When CaMoO<sub>4</sub> (calcium molybdate) (I4<sub>1</sub>/amd, No. 141) is calculated with TPSS, the theoretical E<sub>g</sub> is 3.83 eV. In experiments on CaMoO4 (I41/a), the band gap is 4.76 eV (single crystal, optical absorption edge).
We ran r2SCAN on the (001) surface of orthorhombic BaCl2 (Pnma) (14.0 Å film) (remark: doubtful: it includes the strain energy of another functional's geometry) and found that its surface energy γ is 0.32 J/m2.
When Pb<sub>10</sub>ZnCdTe<sub>12</sub> (lead zinc cadmium telluride) (C2/m, No. 12) is calculated with MACE-MPA-0 (machine-learned potential), the ω<sub>max</sub>(Γ) of the simulation cell is 110.2 1/cm.
When P substituting for Se (site 1 of 6) in W3MoSe6Te2 (P3m1) (5.56% P) is calculated with LDA (remark: doubtful), the cell spin magnetic moment is 0.001 μB and the largest local magnetic moment (spin contribution) is 0.000 μB.
When the (110) facet of beta-gallium oxide (9.0 Å thick) is calculated with PBE+D3(BJ), the theoretical E<sub>g</sub> is 1.81 eV. Experiment gives bulk Ga2O3 (C2/m) a band gap of 4.8 eV.
When the (001) facet of PdSe<sub>2</sub> (palladium diselenide) (Pa-3, No. 205) (12.5 Å thick) is calculated with r2SCAN, the average nearest-neighbor distance ⟨d<sub>NN</sub>⟩ is 2.452 Å, the vertical distance between the film's topmost and bottommost nuclei is 11.04 Å and the shortest interatomic distance d<sub>min</sub> is 2.372 Å.
When HfTiN<sub>2</sub> (hafnium titanium nitride) (P4/nmm, No. 129) is calculated with PBE (remark: without LO-TO splitting), the ω<sub>max</sub>(Γ) is 612 1/cm.
When cubic cesium silver indium chloride is calculated with mBJ, the theoretical max. energy gap near E<sub>F</sub> is 2.268 eV and the theoretical gap between the highest occupied and lowest unoccupied levels is 2.268 eV.
When the (11-20) facet of Co<sub>3</sub>Ge<sub>2</sub> (cobalt germanide) (P-6m2, No. 187) (7.8 Å thick) is calculated with PBEsol, the electron work function is 4.92 eV.
We ran PBEsol on the (001) surface of Hf2ZrMoPb2 (Immm) (7.6 Å film) and found that its average nearest-neighbor distance ⟨d<sub>NN</sub>⟩ is 2.893 Å, its vertical distance between the film's topmost and bottommost nuclei is 5.073 Å and its shortest interatomic distance d<sub>min</sub> is 2.797 Å.
When the (010) facet of Hf<sub>3</sub>SiO<sub>8</sub> (Cmmm, No. 65) (9.9 Å thick) is calculated with BLYP, the ionisation energy is 6.81 eV.
When Sc<sub>2</sub>PdPtSb<sub>2</sub> (scandium palladium platinum antimonide) (P-4m2, No. 115) is calculated with PBEsol (remark: doubtful: the gap is so narrow that the bands may be inverted), the hole effective mass m<sub>h</sub>* harmonically averaged over directions is 0.273 m0.
We ran vdW-DF-C09 on YAl3P2N2 (Cm) and found that its hole effective mass m<sub>h</sub>* harmonically averaged over directions is 0.513 m0 and its energy of mixing ΔE<sub>mix</sub> (reference states: YAl<sub>3</sub>N<sub>4</sub> and YAl<sub>3</sub>P<sub>4</sub>, both in space group Cm) is 40.99 meV per atom.
We ran PET-OMat-S (machine-learned potential) on Nb3NiZn (I4mm) and found that its stiffness matrix element C44 is 41.44 GPa.
We ran r2SCAN on hexagonal Mg4AsBr3Cl2 (P-62m, hexagonal) (remark: doubtful) and found that its hole effective mass m<sub>h</sub>* harmonically averaged over directions is 3.022 m0.
We ran r2SCAN on Pb2SSe (Pmm2) and found that its mean atomic volume is 28.3 Å^3/atom.
We ran PBEsol on the (010) facet of V<sub>2</sub>TaMoC<sub>4</sub> (vanadium tantalum molybdenum carbide) (C2/m, No. 12) (7.5 Å thick) and found that its density of electronic states g(E) within roughly 0.2 eV on either side of the Fermi level is 0.595 states/eV per atom.
When a free-standing 2D crystal of InSb<sub>3</sub>Se<sub>3</sub>Te<sub>3</sub> is calculated with HSE06@PBE, the theoretical E<sub>g</sub> is 0.86 eV.
When the (010) facet of Sc<sub>4</sub>AlN<sub>5</sub> (scandium aluminum nitride) (Immm, No. 71) (8.9 Å thick) is calculated with HSEsol, the theoretical E<sub>g</sub> is 1.39 eV.
When a vanadium-for-Hf substitution (site 1 of 6) in Hf<sub>2</sub>CN (Pm, No. 6) (doped with 16.7% vanadium) is calculated with PBEsol, the density of electronic states g(E) within roughly 0.4 eV on either side of the Fermi level is 0.313 states/eV per atom.
When a Bi-for-Pb substitution in In-Sn-Pb compound In<sub>4</sub>Sn<sub>3</sub>Pb (I-42m, No. 121) (1 out of 4) is calculated with PBEsol, the density of electronic states g(E) within roughly 0.4 eV on either side of the Fermi level is 0.522 states/eV per atom.
We ran PBEsol on Zr substituting for Ta in Ta3Pb (Pm-3n) (1 in 24) (remark: doubtful) and found that its density of electronic states g(E) within roughly 0.4 eV on either side of the Fermi level is 0.927 states/eV per atom.
When Os<sub>2</sub>P<sub>2</sub>NCl (Pc, No. 7) is calculated with LDA, the unit-cell edge length a is 5.566 Å, the unit-cell edge length b is 5.598 Å, the c-axis length is 5.592 Å, the density is 9.978 g/cm³, the average nearest-neighbor distance ⟨d<sub>NN</sub>⟩ is 2.091 Å and the angle β between the conventional lattice vectors a and c is 110.0 °.
When Cs<sub>2</sub>PbGeI<sub>6</sub> (P4/m, No. 83) is calculated with revPBE+D3(BJ), the mean atomic volume is 45.1 Å^3/atom.
When neutral antisite S on the Sb sublattice in KSbS<sub>2</sub> (C2/c, No. 15) (32-atom host supercell) is calculated with SCAN, the cell spin magnetic moment is 1 μB and the largest local magnetic moment (spin contribution) is 0.313 μB.
We ran PBE+D3(BJ) on the (0001) facet of β-silicon nitride (7.3 Å thick) and found that its ionisation energy is 5.77 eV.
When Ti<sub>3</sub>Zn<sub>3</sub>N (titanium zinc nitride) (Fd-3m, No. 227) is calculated with PBEsol, the formation enthalpy is -0.81 eV per atom.
We ran PBEsol on Ti<sub>2</sub>InC MAX phase and found that its density of electronic states g(E) within roughly 0.4 eV on either side of the Fermi level is 0.363 states/eV per atom.
We ran PBEsol on NbAs (I41md) and found that its unit-cell edge length a is 3.441 Å, its c-axis length is 11.57 Å, its density is 8.135 g/cm³, its average nearest-neighbor distance ⟨d<sub>NN</sub>⟩ is 2.602 Å and its shortest interatomic distance d<sub>min</sub> is 2.602 Å. Experimentally, it has a = 3.453, c = 11.672 Å and a density of 7.93 g/cm³ (tetragonal).
When Sn<sub>2</sub>GeC (P-4m2, No. 115) is calculated with PBE, the mean atomic volume is 22.5 Å^3/atom.
When YSc<sub>4</sub>Al<sub>2</sub>N<sub>7</sub> (yttrium scandium aluminum nitride) (Cm, No. 8) is calculated with PBEsol, the mean atomic volume is 11.0 Å^3/atom.
We ran PBE on GaAlAs<sub>2</sub> (gallium aluminum arsenide) (P1, No. 1) and found that its unit-cell edge length a is 5.747 Å, its unit-cell edge length b is 7.045 Å and its c-axis length is 8.140 Å.